Compound, Symmetry, Case, experiment, Method, Remark, Result
MnCo2O6, No. 12, "atomically thin sheet, N = 2 layers", -, PBE+D3(BJ), -, mean distance to the nearest neighbour 1.883 Å; height between the outermost atoms 6.463 Å; mean spacing of the layers 4.521 Å
alpha-SnO, P4/nmm, "sheet, 4 layers", "SnO (P4/nmm): electron affinity 3.8 eV (printed film about 4 nm thick, UPS)", LDA, -, electron affinity 4.21 eV
Ta2NbN3, No. 38, "(0 1 0) face, film thickness 8.8 Å", -, PBE, doubtful: it includes the strain energy of another functional's geometry, surface energy 3.07 J/m2
Zr3VN4, Cmmm, -, -, PBE, doubtful: it includes the strain energy of another functional's geometry, formation energy -1.51 eV/atom
Ta2W2Mo, I4mm, "(110) surface, 9.1 Å film", -, PBEsol, -, density of states within about 0.2 eV of the Fermi level 0.755 states/eV per atom
tin(IV) selenide (SnSe2), No. 122, "(1 1 0) face, film thickness 17.8 Å", "SnSe2 (phase not stated): smallest direct gap 1.97 eV (single crystal, 77 K, allowed direct transitions, n-type, optical absorption)", PW91, -, theoretical smallest direct gap 1.103 eV
hexagonal trisodium antimonide, -, -, -, LDA, -, mean electron effective mass 0.07 m_e
Mo3CrN4, No. 187, "(11-20) face, film thickness 7.0 Å", -, SevenNet-l3i5 (machine-learned potential), -, surface energy 1.97 J/m2
NaSbSeTe, No. 31, -, -, PBE+D3(BJ), doubtful: the gap is so narrow that the bands may be inverted, mean electron effective mass 0.10 m_e
α-trititanium pentaoxide, -, "(0 0 1) face, film thickness 14.9 Å", -, PBEsol, -, surface energy 1.11 J/m2
SnCd2F6, No. 139, -, -, SevenNet-l3i5 (machine-learned potential), -, volume 14.7 Å³/atom
HfCoSi, F-43m, "(110) surface, 6.1 Å film", -, r2SCAN+rVV10, -, net magnetic moment 0.12 μB/atom
In4S3, No. 58, -, -, SevenNet-0 (machine-learned potential), -, shear modulus (Hill average) 11.47 GPa; Young's modulus (Hill average) 29.87 GPa; highest zone-centre vibration of the computed cell 253.0 cm⁻¹
InGaSSe, No. 156, "neutral Se-on-S antisite defect (Se(S)) (next to 3 In), 32-atom supercell, referenced to the pure elements", -, PET-OMat-S+D3(BJ) (machine-learned potential), -, formation energy 0.31 eV
chalcopyrite copper indium ditelluride, -, "(1 1 0) face, film thickness 8.9 Å", -, PBEsol, doubtful: it includes the strain energy of another functional's geometry, surface energy 0.36 J/m2
KTiPBr2, No. 187, "Sn dopant on a P site (Sn(P)), substitution level 1/7", -, r2SCAN, -, lattice constant a 4.271 Å; lattice constant c 9.243 Å; mean distance from the doped site to its 3 nearest neighbours 2.840 Å; change in volume per atom 2.536 %
Te, C2, -, Te (P3221): volume 33.77 Å³/atom (diffraction), PET-OMAD-S (machine-learned potential), -, volume 31.8 Å³/atom
PtCuAl4, No. 97, "neutral Al vacancy defect (Vac(Al)), 24-atom supercell, referenced to the pure elements", -, r2SCAN, doubtful: it includes the strain energy of another functional's geometry, formation energy 1.43 eV
MnFe2Ni3, P2/m, -, -, MEAM (force field), -, shear modulus (Hill average) 38.63 GPa; Young's modulus (Hill average) 107.8 GPa; Poisson's ratio (Hill average) 0.395; longitudinal speed of sound in a polycrystal 5.218 km/s; transverse speed of sound in a polycrystal 2.171 km/s; elastic Debye temperature 323.3 K
zinc blende ZnS, -, "(1 1 0) face, film thickness 7.6 Å", "electron affinity 3.8 eV ((110) face, photoemission ionisation energy minus band gap)", WC, -, electron affinity 3.65 eV
BN, P-6m2, "sheet, 1 layer", "BN (P-6m2): optical gap 6.15 eV (nanostructure, 1 layer, 4 K, deep-UV reflectance contrast)", HSE06@PBE, -, theoretical band gap 5.64 eV
Bi3Sb3SeS2Te6, -, atomically thin sheet, -, PET-OMat-S (machine-learned potential), doubtful: the cell and its end members may not have kept one structure, energy of mixing from BiSbSeTe2 and BiSbSTe2 as such sheets -0.198 meV/atom
TaNb2C3, P-3m1, "V substituting for Nb, 1 in 8", -, BLYP, -, density of states within about 0.4 eV of the Fermi level 0.373 states/eV per atom
C1b NiMnSb, -, "(1 1 0) face, film thickness 8.2 Å", -, r2SCAN, -, work function 4.47 eV